Simulation summary

Q: What does DFT (PBEsol) give for Ca2Cu2CoO2S2 (I4/mmm, no. 139)?
A: The lattice constant a is 3.742 Å, the lattice constant c is 17.64 Å, the density is 4.870 g/cm³, the mean distance to the nearest neighbour is 2.224 Å and the mean distance from Cu to its 8 nearest neighbours is 2.511 Å.

Task: estimate the DFT (r2SCAN) result for Zn substituting for Be in BeHgS2 (I-42d) (1 in 8).
Answer: lattice constant a 5.510 Å, lattice constant c 10.37 Å, mean distance from the doped site to its 4 nearest neighbours 2.309 Å and change in volume per atom 2.034 %

Q: What does hybrid DFT (HSE06) give for C substituting for Ge (next to 2 Ge and 2 Si) in SiGe (P-4m2) (1 in 32)?
A: The lattice constant a is 3.901 Å, the lattice constant c is 11.03 Å, the mean distance from the doped site to its 4 nearest neighbours is 2.044 Å and the change in volume per atom is -2.038 %.

Task: estimate the DFT (PBEsol) result for InSn3 (P63/mmc, no. 194).
Answer: lattice constant a 6.660 Å, lattice constant c 5.433 Å, density 7.495 g/cm³, mean distance to the nearest neighbour 3.322 Å and shortest distance between two atoms 3.319 Å

Q: What does DFT (r2SCAN) give for an As dopant on an Ir site in L12 VIr3 (doped with 16.7% arsenic)?
A: The lattice constant a is 3.838 Å, the mean distance from the doped site to its 12 nearest neighbours is 2.714 Å and the change in volume per atom is 2.256 %.

Q: What does hybrid DFT (HSE06) give for a Pd dopant on a Ga site (site 1 of 2) in CaGa4O7 (C2/c, no. 15) (doped with 12.5% palladium)?
A: The lattice constant a is 13.44 Å, the lattice constant b is 9.195 Å, the lattice constant c is 5.567 Å, the mean distance from the doped site to its 4 nearest neighbours is 2.018 Å and the change in volume per atom is -0.356 %.

Q: What does DFT (r2SCAN) give for a Cd dopant on an In site in LiZrPdIn (F-43m, no. 216) (site fraction 1/8)?
A: The lattice constant a is 6.512 Å, the mean distance from the doped site to its 8 nearest neighbours is 2.818 Å and the change in volume per atom is 0.121 %.

Task: estimate the DFT (r2SCAN) result for CsNaSe (P4/nmm).
Answer: lattice constant a 4.990 Å and lattice constant c 8.124 Å
As measured, CsNaSe (P4/nmm) has a = 4.99, c = 8.087 Å (diffraction).